DFT results

## wurtz-stannite Ag2CdSiS4, Bi_Cd center, on 1 of 4 sublattice sites
TASK results
theoretical widest gap in the density of states around EF: 1.462 eV
theoretical energy gap between occupied and unoccupied states: 1.462 eV
lab value: undoped Ag2CdSiS4 (Pmn21): band gap = 2.56 eV (powder, diffuse reflectance)

## SrV3O8 (C2/m)
SevenNet-l3i5 (machine-learned potential) results
Voigt–Reuss–Hill shear modulus: 27.40 GPa
polycrystalline Young's modulus (Hill): 69.88 GPa
Poisson's ratio (Hill): 0.275
polycrystalline longitudinal elastic wave velocity vl: 5.107 km/s
isotropic aggregate VS: 2.844 km/s
elastic Debye temperature θD: 381.9 K

## MgNiP (P4/nmm)
r2SCAN results
V/N: 14.0 Å3/atom

## Sc2SbBi (Pbcm), (100) surface plane, 8.3 Å thick film
PBEsol results
work function Φ: 4.38 eV